Simulation summary

In4GeSe4 [Pa-3] / r²SCAN with spin–orbit coupling / r2SCAN gap with the coupling: 1.08 eV
K2Mo4O13 [P-1] / r²SCAN with spin–orbit coupling / r2SCAN gap with the coupling: 3.48 eV
CaCu2SiSe4 [I-42m] / r²SCAN with spin–orbit coupling / r2SCAN gap with the coupling: 1.54 eV
K2Co2PtO6 (potassium cobalt platinum oxide) [C2/m] / r²SCAN with spin–orbit coupling / r2SCAN gap with the coupling: 1.86 eV
CuIn5Te8 [P-42m] / r²SCAN with spin–orbit coupling / r2SCAN gap with the coupling: 0.52 eV; vs experiment: CuIn5Te8 (alloy, I-42m): band gap 0.94 eV (UV-vis absorption)
Cs3KAu2H6 [P-3m1] / r²SCAN with spin–orbit coupling / r2SCAN gap with the coupling: 2.22 eV
Ba2SnSbP [P2_1/m] / r²SCAN with spin–orbit coupling / r2SCAN gap with the coupling: 0.09 eV
SrSnSiO5 [C2/c] / r²SCAN with spin–orbit coupling / r2SCAN gap with the coupling: 4.00 eV
SrZrN2 (strontium zirconium nitride) [P4/nmm] / r²SCAN with spin–orbit coupling / r2SCAN gap with the coupling: 1.68 eV
Rb2SiF6 [Fm-3m] / r²SCAN with spin–orbit coupling / r2SCAN gap with the coupling: 8.27 eV
FeAsP [P2/m] / r²SCAN with spin–orbit coupling / r2SCAN gap with the coupling: 0.45 eV
CaY2O4 [Cmcm] / r²SCAN with spin–orbit coupling / r2SCAN gap with the coupling: 3.69 eV
C14H11CsO4 [C2/c] / r²SCAN with spin–orbit coupling / r2SCAN gap with the coupling: 4.03 eV
B3S3Br3 [P2_1/c] / r²SCAN with spin–orbit coupling / r2SCAN gap with the coupling: 3.61 eV
intermetallic TiTcPtAl [F-43m] / r²SCAN with spin–orbit coupling / r2SCAN gap with the coupling: 0.23 eV
BiAl2S4 (bismuth aluminum sulfide) [P4/nnc] / r²SCAN with spin–orbit coupling / r2SCAN gap with the coupling: 2.01 eV